Crystal & Space group & System & Theory & Remark & Result & expt. \\
\hline
Sc3Ga & Pm-3m & - & PBEsol & - & density of states within about 0.4 eV of the Fermi energy 1.303 states/eV per atom & - \\
LaAg4In8 & #12 & Pt atom occupying an Ag lattice site (site 2 of 2), doped with 12.5% platinum & r²SCAN & - & density of states within about 0.4 eV of the Fermi energy 0.342 states/eV per atom & - \\
AlB2-type TiB2 & P6/mmm & - & PBEsol+SOC & - & density of states within about 0.4 eV of the Fermi energy 0.143 states/eV per atom & - \\
Zr2Cu2GeSiSb2 & #115 & - & r2SCAN+SOC & - & density of states within about 0.4 eV of the Fermi energy 0.222 states/eV per atom & - \\
Sc3InHf2N6 & Pm & neutral B interstitial, 24-atom cell & r2SCAN+D3(BJ) & - & density of states within about 0.4 eV of the Fermi energy 0.198 states/eV per atom & - \\
cubic perovskite strontium ferrate(IV) & - & Al atom occupying a Fe lattice site, 1 out of 8 & r2SCAN+rVV10 & - & density of states within about 0.4 eV of the Fermi energy 0.135 states/eV per atom; M_tot per cell 26.6 μ_B; maximum spin magnetic moment on a single atom 3.304 μ_B & - \\
La3Sb & #221 & Ge atom occupying a Sb lattice site, 1 out of 8 & PBEsol & - & density of states within about 0.4 eV of the Fermi energy 1.131 states/eV per atom & - \\
Ga2NAs & Pmc21 & neutral As-on-Ga antisite (site 2 of 2), 32-atom cell & HSE06 & - & density of states within about 0.4 eV of the Fermi energy 0.006 states/eV per atom & - \\
Ca2MgRuO6 & #12 & Li atom occupying a Mg lattice site, 1 out of 4 & HSE06 & - & density of states within about 0.4 eV of the Fermi energy 0.115 states/eV per atom; spin polarisation of the electronic states near the Fermi level 97.50 %; M_tot per cell 7 μ_B; maximum spin magnetic moment on a single atom 1.160 μ_B & - \\
Ba3LaS4 & #13 & - & HSE12 & - & density of states within about 0.4 eV of the Fermi energy 0.244 states/eV per atom & - \\
L21 TaCo2Al & - & - & BEEF-vdW & - & density of states within about 0.4 eV of the Fermi energy 0.412 states/eV per atom; spin polarisation of the electronic states near the Fermi level 23.50 %; maximum spin magnetic moment on a single atom 1.025 μ_B & ordered moment = 0.75 μB (for Co) \\
HfNbMn2 & #225 & neutral Hf vacancy, 32 atoms/cell & HSE06 & - & density of states within about 0.4 eV of the Fermi energy 0.438 states/eV per atom; spin polarisation of the electronic states near the Fermi level -44.58 %; M_tot per cell 8.457 μ_B; maximum spin magnetic moment on a single atom 1.506 μ_B & - \\
W4C3 & #139 & neutral C vacancy (site 2 of 2), 35 atoms/cell & PBEsol & - & density of states within about 0.4 eV of the Fermi energy 0.415 states/eV per atom & - \\
B5N4P & #44 & neutral B vacancy (next to 3 N), 70 atoms/cell & PBEsol & doubtful: the cell isn't fully relaxed & density of states within about 0.4 eV of the Fermi energy 0.068 states/eV per atom & - \\
AuBi2As & #160 & Ge atom occupying an As lattice site, 1 out of 7 & PBEsol & - & density of states within about 0.4 eV of the Fermi energy 0.442 states/eV per atom & - \\
CaAg2Zn9 & #12 & neutral Zn vacancy (site 3 of 3), 36 atoms/cell & r²SCAN & doubtful: a label or description may not fit the structure that was computed & density of states within about 0.4 eV of the Fermi energy 0.252 states/eV per atom & - \\
SrRuFeGe2 & #119 & neutral Ru vacancy, 25 atoms/cell & r2SCAN+rVV10 & - & density of states within about 0.4 eV of the Fermi energy 0.470 states/eV per atom; spin polarisation of the electronic states near the Fermi level -18.79 %; M_tot per cell 11.97 μ_B; maximum spin magnetic moment on a single atom 2.617 μ_B & - \\
Cu4TeSe5 & #59 & P atom occupying a Se lattice site (next to 4 Cu), 1 out of 20 & r²SCAN & - & density of states within about 0.4 eV of the Fermi energy 0.554 states/eV per atom & - \\
HfTiMoSi6 & #3 & Sc atom occupying a Ti lattice site, 1 out of 4 & PBEsol & - & density of states within about 0.4 eV of the Fermi energy 0.300 states/eV per atom & - \\
TaRuSi & P21/m & neutral Ta vacancy (next to 7 Ru and 5 Si), 36-atom cell & optPBE-vdW & - & density of states within about 0.4 eV of the Fermi energy 0.651 states/eV per atom & - \\
SrMg4La & F-43m & Mn substituting for Mg, 1 in 16 & vdW-DF2 & - & density of states within about 0.4 eV of the Fermi energy 0.929 states/eV per atom; spin polarisation of the electronic states near the Fermi level -8.06 %; M_tot per cell 4.206 μ_B; maximum spin magnetic moment on a single atom 4.181 μ_B & - \\
La7In & #225 & - & LDA & - & density of states within about 0.4 eV of the Fermi energy 1.316 states/eV per atom & - \\
RuIrNi2Al4 & #166 & neutral Al-on-Ir antisite defect, 32 atoms/cell & LDA & - & density of states within about 0.4 eV of the Fermi energy 0.454 states/eV per atom & - \\
LaAg3Al & I4mm & Sn substituting for Al, 1 in 5 & optB86b-vdW & - & density of states within about 0.4 eV of the Fermi energy 0.657 states/eV per atom & - \\
Ir3Pt2Pd & P-1 & - & MS0 & - & density of states within about 0.4 eV of the Fermi energy 1.197 states/eV per atom & - \\
ZrTi4NbN6 & #156 & neutral N vacancy (site 3 of 6), 48 atoms/cell & mBEEF & doubtful: the cells may differ in a second way, such as a distortion that only some of them made, so their differences needn't come from the stated change & density of states within about 0.4 eV of the Fermi energy 0.397 states/eV per atom & - \\
Pd6SnTe2 & #157 & - & r2SCAN-L & - & density of states within about 0.4 eV of the Fermi energy 0.438 states/eV per atom & - \\
Ir2Ga & #10 & - & HSE06 & - & density of states within about 0.4 eV of the Fermi energy 0.362 states/eV per atom & - \\
Sr3Pt4Zn4 & I-42m & - & r2SCAN+SOC & - & density of states within about 0.4 eV of the Fermi energy 0.342 states/eV per atom & - \\
TaWS3Se & #1 & In atom occupying a Ta lattice site (next to 6 S), 1 out of 4 & HISS & doubtful: the cells may differ in a second way, such as a distortion that only some of them made, so their differences needn't come from the stated change & density of states within about 0.4 eV of the Fermi energy 0.220 states/eV per atom & - \\
Sc3RhZn8 & #8 & neutral Sc vacancy (next to 3 Rh, 1 Sc and 12 Zn), 36 atoms/cell & PBEsol & - & density of states within about 0.4 eV of the Fermi energy 0.556 states/eV per atom & - \\
Sr2AgSn5 & I4mm & neutral Sn vacancy (8-fold site), 32-atom cell & r²SCAN & - & density of states within about 0.4 eV of the Fermi energy 0.393 states/eV per atom & - \\